[HSE] trigonal MgZnO2 (P3m1, no. 156), (11-20) surface plane, slab thickness = 6.5 Å: ionization potential (IP) = 6.95 eV
[GGA-PBE] trigonal CdHgSe2 (P3m1, no. 156), (11-20) surface plane, slab thickness = 4.4 Å: ionization potential (IP) = 5.71 eV
[DFT-LDA] rhombohedral AlBAs2 (R3m, no. 160), (11-20) surface plane, slab thickness = 16.7 Å: ionization potential (IP) = 4.87 eV
[GGA-PBE] rhombohedral SiGe (R-3m, no. 166), (10-10) surface plane, H-terminated 5.7 Å slab: ionization potential (IP) = 4.94 eV
[DFT-LDA] InAl2P2As (P3m1), (11-20) surface, 8.0 Å film: ionization potential (IP) = 5.74 eV
[GGA-PBE] Bi3SbTe6, neutral V_Te (site 5 of 6) in a sheet, supercell of 20 atoms (remark: doubtful): ionization potential (IP) = 4.67 eV
[PBE0@PBE] BN (P-6m2), sheet, 4 layers (remark: doubtful): ionization potential (IP) = 7.05 eV
[DFT-LDA] 3R-WS2, freestanding sheet, 3L (remark: doubtful): ionization potential (IP) = 5.23 eV [lab value: WS2 (R3m): ionisation energy 5.74 eV (film, 1 layer)]
[HSE06@PBE] Al2InGaSe4, freestanding sheet (remark: doubtful): ionization potential (IP) = 6.35 eV
[GGA-PBEsol] SiGeO4 (P21), (100) surface, 4.4 Å film: ionization potential (IP) = 8.27 eV
[HSE06@PBE] ottemannite Sn2S3 (Pnma, no. 62), (010) surface plane, slab thickness = 7.6 Å: ionization potential (IP) = 6.27 eV [lab value: Sn2S3 (Pnma): ionisation energy 4.66 eV (single crystal, 300 K, XPS)]
[DFT-LDA] orthorhombic In2GaP2As (Imm2, no. 44), (010) surface plane, slab thickness = 6.1 Å: ionization potential (IP) = 5.07 eV